First-principles data

| formula | symmetry | case | functional | atomic volume [Å³/atom] | experiment |
|---|---|---|---|---|---|
| MoSi2-type Ni$_2$Ta | - | - | GGA-PBEsol | 12.8 | volume 13.23 Å³/atom (diffraction) |
| CdPbSe$_2$ | R-3m, #166 | - | SevenNet-l3i5 (machine-learned potential) | 26.6 | - |
| cubic perovskite CsF$_3$Hg | - | (001) in-plane biaxial strain of +2.4% | GGA-PBE | 21.3 | unstrained CsF3Hg (Pm-3m): volume 19.09 Å³/atom (diffraction) |
| GaGe$_2$InSe$_5$ | P3m1, #156 | - | rev-vdW-DF2 | 23.2 | - |
| H$_4$MgO$_4$Zn | P2/m, #10 | - | PBE+D4 | 8.2 | - |
| TmEuPd2Ge4 | Immm | - | PBE+U | 20.3 | - |
| Re$_2$TaTe$_8$W | Pm, #6 | - | PBE+D3(BJ) | 24.5 | - |
| Co$_6$NbTa | P4/mmm, #123 | - | MACE-MPA-0 (machine-learned potential) | 12.2 | - |
| In4PAsSb2 | I-4 | +0.75% biaxial strain in the (001) plane | PET-OMat-S (machine-learned potential) | 32.2 | - |
| MoTaW$_2$ | C2/m, #12 | C2/m-ordered, unlike-pair fraction 67% | GGA-PBEsol | 16.0 | - |
| Sc2TlP3 | P-6m2 | - | r²SCAN | 20.6 | - |
| NiCu | C2/m | - | EAM (force field) | 11.3 | - |
| Pt2Pd2GeSi3 | Pm | -2.4% biaxial strain in the (001) plane | PET-MAD-S 1.6 (machine-learned potential) | 14.9 | - |
| YTe (yttrium monotelluride) | P-6m2, #187 | - | GGA-PBE | 29.4 | YTe (Fm-3m): volume 28.57 Å³/atom (diffraction) |
| Hf2ZrTiN4 | P2/m | -1.5% biaxial strain in the (001) plane | LAK | 11.3 | - |
| CdMg$_3$O$_8$Zn$_4$ | Pm, #6 | - | MACE-MPA-0 (machine-learned potential) | 12.8 | - |
| RbKAl₂Cl₈ | Cmmm | - | r2SCAN+rVV10 | 25.8 | - |
| Ge$_3$N$_8$Si$_3$ | Cc, #9 | (001) in-plane biaxial strain of -1.2% | GGA-PBE | 11.5 | - |
| CNTi$_4$ | I-4m2, #119 | - | GFN1-xTB (tight binding) | 12.5 | - |
| LuO$_7$ScSi$_2$ | C2, #5 | - | r²SCAN | 12.0 | - |
| ReSSe | P-1, #2 | (001) in-plane biaxial strain of -1% | PET-OMat-S+D3(BJ) (machine-learned potential) | 19.0 | - |
| Hg$_2$SeTe | R3m, #160 | - | CHGNet 0.3.0 (machine-learned potential) | 33.7 | - |
| F$_2$K$_2$Mn$_2$O$_3$ | C2/m, #12 | - | PBE+U | 18.5 | - |
| Ga$_4$InP$_4$Sb | R3m, #160 | - | DFT-LDA | 22.5 | - |
| HfS$_2$ (hafnium disulphide) | Fd-3m, #227 | (111) in-plane biaxial strain of -2% | GGA-PBE | 22.5 | - |
| Pb$_2$ZrTiO$_6$ (PZT 50/50) | P4mm, #99 | 2.5 GPa | GGA-PBEsol | 13.1 | - |
| Al$_2$CTe | R3m, #160 | - | GGA-PBEsol | 19.0 | - |
| Cu$_2$GaInO$_4$ | P-3m1, #164 | -2% axial strain in the [0001] direction | GGA-PBEsol | 12.3 | - |
| Al$_4$Ni$_3$ | C2/m, #12 | +1% axial strain in the [010] direction | GGA-PBEsol | 14.1 | - |
| CN$_4$Si$_2$ | Aea2, #41 | - | GGA-PBEsol | 13.4 | - |
| AlGaP$_2$Pt$_{10}$ | Pmmm, #47 | +3% axial strain in the [100] direction | SevenNet-0 (machine-learned potential) | 15.5 | - |
| MnP-type nickel monosilicide | Pnma, #62 | - | GGA-PBEsol | 11.8 | volume 12.09 Å³/atom (diffraction) |